Simulation summary

ordered In₀.₅Ga₀.₅N(112̄0) [R3m], 5.1 Å thick film
functional: HSE06@PBE
calculated band gap: 1.41 eV
measured: In0.5Ga0.5N (alloy, wurtzite, P63mc): band gap = 1.75 eV (film, 295 K, optical absorption)

ordered In₀.₅Ga₀.₅S [R3m], freestanding sheet, 4 layers thick
functional: HSE06@PBE
calculated band gap: 1.67 eV